Computed values

At the DFT (PBEsol) level, ordered Si0.5Ge0.25Sn0.25 (P-4m2) (biaxially strained by +1% in the (001) plane) shows a cell parameter a of 4.116 Å, a c lattice constant of 5.734 Å, a crystallographic density Dx of 4.232 g/cc, a mean nearest-neighbor separation of 2.479 Å, a minimum distance from Si to its nearest neighbors of 2.448 Å and a largest Si–ligand distance in the first coordination shell of 2.570 Å.
According to DFT (r2SCAN), CN7Ta8 (Pm) (+3% uniaxial strain parallel to [100]) has a cell parameter a of 5.786 Å, a lattice parameter b of 6.399 Å, a c lattice constant of 5.683 Å, a crystallographic density Dx of 12.29 g/cc, a mean nearest-neighbor separation of 2.063 Å and a minimum distance from N to its nearest neighbors of 2.028 Å.
According to DFT (PBEsol), WB4 (tungsten boride) (Immm) (biaxially strained by +0.75% in the (001) plane) has a cell parameter a of 2.980 Å, a lattice parameter b of 4.989 Å, a c lattice constant of 5.763 Å, a crystallographic density Dx of 8.803 g/cc, a mean nearest-neighbor separation of 1.871 Å and a minimum distance from B to its nearest neighbors of 1.787 Å. As measured, unstrained WB4 (P63/mmc) has a density of 10.158 g/cm³.
According to DFT (PBE), a sheet of SnO has a cell parameter a of 3.849 Å, a mean nearest-neighbor separation of 2.257 Å and a geometric thickness (center to center of the outermost atoms) of 2.359 Å.
According to DFT (PBE), Pb3ZrTi2O9 (lead zirconium titanium oxide) (Pmm2) (biaxially strained by +1.6% in the (001) plane) has a cell parameter a of 4.010 Å, a lattice parameter b of 11.94 Å, a crystallographic density Dx of 7.423 g/cc, a mean nearest-neighbor separation of 2.029 Å, a minimum distance from O to its nearest neighbors of 1.745 Å and a largest O–ligand distance in the first coordination shell of 2.144 Å.
At the DFT (PBEsol) level, paraelectric LiNbO3 (R-3c) (at 4 GPa) shows a cell parameter a of 5.141 Å, a c lattice constant of 13.53 Å, a crystallographic density Dx of 4.757 g/cc, a mean nearest-neighbor separation of 1.940 Å, a minimum distance from Li to its nearest neighbors of 1.933 Å and a largest Li–ligand distance in the first coordination shell of 1.933 Å. Experiment gives LiNbO3 (R-3c) at ambient pressure a = 5.138, c = 13.499 Å (diffraction). Experiment gives LiNbO3 (R3c) at ambient pressure a density of 4.6 g/cm³.
At the DFT (PBE) level, GaAlO3 (gallium aluminum oxide) (R-3) (at 8 gigapascals) shows a cell parameter a of 4.882 Å, a c lattice constant of 13.23 Å, a crystallographic density Dx of 5.279 g/cc, a mean nearest-neighbor separation of 1.878 Å, a minimum distance from Ga to its nearest neighbors of 1.915 Å and a largest Ga–ligand distance in the first coordination shell of 2.102 Å.
According to PBE+U, As4MnO14Os2 (P-1) has a cell parameter a of 5.316 Å, a lattice parameter b of 6.991 Å and a c lattice constant of 7.881 Å.